CsLuS2 (P63/mmc): calculated and measured properties

Lattice constant a: calculated: PBEsol 3.949 Å; r2SCAN 3.997 Å | measured: 3.98 Å
Lattice constant c: calculated: PBEsol 15.78 Å; r2SCAN 16.05 Å | measured: 15.951 Å